{"compound": "Pt3Sb", "space_group": "I4/mmm, #139", "method": "GGA-PBEsol", "density of states within about 0.4 eV of the Fermi level [states/eV per atom]": 0.329}
{"compound": "NbSe2", "system": "ultrathin sheet", "method": "PBE+D3(BJ)", "work function [eV]": 5.50}
{"compound": "ScSbSeTe2", "system": "ultrathin sheet, bilayer, twist angle 180°, Se above subsurface Te", "method": "DFT-LDA", "remark": "doubtful", "ionization energy [eV]": 5.85}
{"compound": "GaBP2O8", "space_group": "P-4, #81", "system": "2/2 superlattice", "method": "GGA-PBEsol", "remark": "doubtful", "hole mass (harmonic mean over directions) [m_e]": 7.569}
{"compound": "ordered Ga2P0.5As0.5Bi", "space_group": "Cm, #8", "method": "DFT-LDA", "density of states within about 0.4 eV of the Fermi level [states/eV per atom]": 0.140}
{"compound": "ordered Al0.5Ga0.5N", "space_group": "P3m1, #156", "system": "3/3 superlattice", "method": "GGA-PBE", "electron effective mass [electron masses]": 0.25}
{"compound": "InSe", "system": "sheet, two layers, turned 180°, Se over In", "method": "PBEsol+D3(BJ)", "theoretical smallest direct gap [eV]": 1.075}
{"compound": "CoPtNi2", "space_group": "P2/m", "method": "GGA-PBEsol", "volume [Å³ per atom]": 11.8}
{"compound": "MoSTe", "system": "ultrathin sheet", "method": "PBE+D3(BJ)", "remark": "doubtful", "ionization energy [eV]": 5.94}
{"compound": "Rb2Li2SeS", "space_group": "P21/m", "system": "2 + 2 superlattice", "method": "GGA-PBEsol", "electron effective mass [electron masses]": 0.28}
{"compound": "MoSSe", "space_group": "P-6m2", "method": "GW (G₀W₀@PBE)", "remark": "doubtful", "theoretical band gap [eV]": 1.24, "experimental value": "MoSSe (P3m1): optical gap 1.78 eV (film, 1 layer, 0 K, photoluminescence of the neutral exciton)"}
{"compound": "Bi2SeTe2", "system": "ultrathin sheet", "method": "DFT-LDA", "theoretical band gap [eV]": 0.79}
{"compound": "CoNiGeSi", "space_group": "Pm", "system": "2 + 2 superlattice", "method": "GGA-PBE", "mean distance from Ni to its 10 nearest neighbours [Å]": 2.559, "mean distance from Co to its 10 nearest neighbours [Å]": 2.531}
{"compound": "SnS2", "system": "ultrathin sheet", "method": "r2SCAN+D3(BJ)", "electron affinity [eV]": 5.13}
{"compound": "La2MnCoSi2", "space_group": "P-4m2, #115", "method": "SevenNet-l3i5 (machine-learned potential)", "volume [Å³ per atom]": 20.2}
{"compound": "MoSeTe", "system": "sheet", "method": "rev-vdW-DF2", "formation energy [eV per atom]": -0.37}
{"compound": "VTeSe", "system": "ultrathin sheet, bilayer, one layer rotated by 180°, Se directly above V", "method": "PBE+D3(BJ)", "remark": "doubtful", "density of states within about 0.2 eV of the Fermi level [states/eV per atom]": 0.343, "spin polarisation near the Fermi level [%]": -25.71}
{"compound": "Cu2ScGaO4", "space_group": "P-6m2, #187", "system": "2/2 superlattice", "method": "MACE-MPA-0 (machine-learned potential)", "shear modulus (Hill average) [GPa]": 45.63, "Young's modulus (Hill average) [GPa]": 122.7, "Poisson's ratio (Hill average)": 0.344, "longitudinal speed of sound in a polycrystal [km/s]": 6.121, "transverse speed of sound in a polycrystal [km/s]": 2.985, "elastic Debye temperature [K]": 431.4}
{"compound": "ordered Hf0.5Zr0.5WN2", "space_group": "P-3m1, #164", "system": "2/2 superlattice", "method": "GGA-PBE", "density [g/cm³]": 12.96, "mean distance to the nearest neighbour [Å]": 2.228, "lattice constant a [Å]": 2.946, "lattice constant c [Å]": 23.64, "mean distance from Hf to its 6 nearest neighbours [Å]": 2.280, "mean distance from Zr to its 6 nearest neighbours [Å]": 2.323}
{"compound": "TaWSi2C4", "space_group": "P2221", "system": "2 + 2 superlattice", "method": "GGA-PBEsol", "density [g/cm³]": 8.232, "mean distance to the nearest neighbour [Å]": 1.936, "lattice constant a [Å]": 4.646, "lattice constant b [Å]": 8.770, "lattice constant c [Å]": 4.644, "mean distance from W to its 4 nearest neighbours [Å]": 2.038}
{"compound": "ordered NbAs0.5P0.5", "space_group": "Imm2, #44", "method": "PBE+SOC", "density of states within about 0.4 eV of the Fermi level [states/eV per atom]": 0.276}
{"compound": "LaYCF", "space_group": "P3m1, #156", "system": "3/3 superlattice", "method": "PET-MAD-S 1.6 (machine-learned potential)", "bulk modulus [GPa]": 75}
{"compound": "LaYBr3Cl3", "space_group": "P3", "system": "2 + 2 superlattice", "method": "GGA-PBEsol", "remark": "doubtful", "hole mass (harmonic mean over directions) [m_e]": 1.078}
{"compound": "ordered Mg0.25Zn0.25Cd0.5O", "space_group": "P-4m2, #115", "system": "1/1 superlattice", "method": "WC", "volume [Å³ per atom]": 14.0}
{"compound": "Li2MgAg", "space_group": "Pmma, #51", "system": "2/2 superlattice", "method": "GGA-PBE", "volume [Å³ per atom]": 18.0}
{"compound": "Ga3AlP2SbAs", "space_group": "Cm", "system": "3 + 3 superlattice", "method": "GGA-PBE", "volume [Å³ per atom]": 23.6}
{"compound": "Ta2HfNbV2C4", "space_group": "Pm, #6", "system": "1/1 superlattice", "method": "GGA-PBE", "volume [Å³ per atom]": 12.4}
{"compound": "ScBiSe2Te", "system": "ultrathin sheet, 2L, twist angle 0°, Te aligned over a subsurface Se atom", "method": "HSE", "remark": "doubtful: the step to a band edge, which was taken from another method's bands, may not hold here", "theoretical band gap [eV]": 0.34}
{"compound": "cubic Ag2O", "method": "PBEsol+D3(BJ)", "theoretical band gap [eV]": 0.00, "experimental value": "band gap 1.4 eV (direct, approximate)"}
{"compound": "Pt3Pb2TeS", "space_group": "R3m, #160", "method": "WC", "density of states within about 0.4 eV of the Fermi level [states/eV per atom]": 0.306}
{"compound": "ordered CsCaBr1.5Cl1.5", "space_group": "P-3m1, #164", "system": "2/2 superlattice", "method": "GGA-PBE", "density [g/cm³]": 3.052, "mean distance to the nearest neighbour [Å]": 3.031, "lattice constant a [Å]": 7.824, "lattice constant c [Å]": 14.20, "mean distance from Br to its 2 nearest neighbours [Å]": 2.896, "mean distance from Cl to its 2 nearest neighbours [Å]": 2.747}
{"compound": "FeNiB2", "space_group": "P21/m", "system": "2 + 2 superlattice", "method": "r²SCAN", "theoretical band gap [eV]": 0.00}